DFT results

Task: estimate the r²SCAN+U result for RhFe3Cd2O8 in R-3m.
Answer: shear modulus 46 GPa and Young's modulus 127 GPa

Task: estimate the r²SCAN+rVV10 result for Ge3Mo2O12 in P2/m.
Answer: shear modulus 45 GPa and Young's modulus 117 GPa

Q: What does DFT (r2SCAN) give for CsLaIr4Ge2Si2 in P4mm?
A: The shear modulus is 49 GPa and the Young's modulus is 119 GPa.

Q: What does DFT (r2SCAN) give for Y3Cu5 in Cmcm?
A: The shear modulus is 19 GPa and the Young's modulus is 53 GPa.

Q: What does DFT (r2SCAN) give for CdAg2GeS4 in Pmn2_1?
A: The shear modulus is 16 GPa and the Young's modulus is 43 GPa.

Q: What does r²SCAN+rVV10 give for ordered GaAs0.25P0.75 in P-43m?
A: The shear modulus is 55 GPa and the Young's modulus is 136 GPa.

Task: estimate the DFT (r2SCAN) result for Li3Ni6Cu3Si4 in F-43m.
Answer: shear modulus 80 GPa and Young's modulus 206 GPa

Q: What does DFT (r2SCAN) give for Zr10ON10 in P1?
A: The shear modulus is 147 GPa and the Young's modulus is 365 GPa.

Q: What does DFT (r2SCAN) give for ReMo2Si6 in I4/mmm?
A: The shear modulus is 174 GPa and the Young's modulus is 417 GPa.

Task: estimate the r²SCAN+rVV10 result for Be2YB13 in C2/m.
Answer: shear modulus 178 GPa and Young's modulus 409 GPa

Q: What does DFT (r2SCAN) give for LiKSiAs2 in Fddd?
A: The shear modulus is 12 GPa and the Young's modulus is 31 GPa.

Task: estimate the DFT (r2SCAN) result for Ca3Sr2C3P2 in Pnma.
Answer: shear modulus 37 GPa and Young's modulus 90 GPa

Q: What does DFT (r2SCAN) give for Ni4Hf3Sb4 in I-42m?
A: The shear modulus is 72 GPa and the Young's modulus is 180 GPa.

Q: What does DFT (r2SCAN) give for Ga2MnS4 in I-4?
A: The shear modulus is 24 GPa and the Young's modulus is 62 GPa.

Q: What does DFT (r2SCAN) give for Mg2Si in Pnma?
A: The shear modulus is 32 GPa and the Young's modulus is 81 GPa.
Experiment gives Mg2Si (Fm-3m) a shear modulus of 47.6 GPa (Voigt average from measured stiffnesses) and a Young's modulus of 110 GPa (resonant ultrasound).

Task: estimate the DFT (r2SCAN) result for WSnO4 in Pnma.
Answer: shear modulus 8 GPa and Young's modulus 19 GPa

Task: estimate the DFT (r2SCAN) result for SrCs2F4 in Pbam.
Answer: shear modulus 11 GPa and Young's modulus 30 GPa

Task: estimate the r²SCAN+rVV10 result for KScSeS in R3m.
Answer: shear modulus 33 GPa and Young's modulus 81 GPa

Q: What does DFT (r2SCAN) give for Sr4Ba2C9 in C2/m?
A: The shear modulus is 23 GPa and the Young's modulus is 61 GPa.

Q: What does DFT (r2SCAN) give for Ta2ScC3 in R3m?
A: The shear modulus is 161 GPa and the Young's modulus is 401 GPa.

Task: estimate the r²SCAN+rVV10 result for spinel ZnY2Se4.
Answer: shear modulus 26 GPa and Young's modulus 68 GPa

Task: estimate the r²SCAN+rVV10 result for NaTeO3F in P2_1/c.
Answer: shear modulus 23 GPa and Young's modulus 58 GPa

Q: What does DFT (r2SCAN) give for monoclinic AgSCN?
A: The shear modulus is 8 GPa and the Young's modulus is 22 GPa.

Task: estimate the DFT (r2SCAN) result for Al3FeZr2 in P6_3/mmc.
Answer: shear modulus 91 GPa and Young's modulus 219 GPa

Task: estimate the r²SCAN+rVV10 result for AgLa3Sb2Te2 in Cc.
Answer: shear modulus 33 GPa and Young's modulus 83 GPa

Task: estimate the DFT (r2SCAN) result for Cu6LiO8 in P-1.
Answer: shear modulus 31 GPa and Young's modulus 83 GPa

Q: What does DFT (r2SCAN) give for Ba3Si4Te in Pnma?
A: The shear modulus is 14 GPa and the Young's modulus is 36 GPa.

Q: What does DFT (r2SCAN) give for CrAg7O12 in F-43m?
A: The shear modulus is 42 GPa and the Young's modulus is 114 GPa.

Task: estimate the DFT (r2SCAN) result for SnSr4NaSe2S2 in P2/c.
Answer: shear modulus 26 GPa and Young's modulus 64 GPa

Task: estimate the DFT (r2SCAN) result for Zr2Hf4Rb2C3O6 in P2_1/c.
Answer: shear modulus 50 GPa and Young's modulus 130 GPa

Q: What does DFT (r2SCAN) give for FeAg2S3 in Cc?
A: The shear modulus is 10 GPa and the Young's modulus is 28 GPa.

Q: What does r²SCAN+U+rVV10 give for Fe17O18 in P-1?
A: The shear modulus is 66 GPa and the Young's modulus is 175 GPa.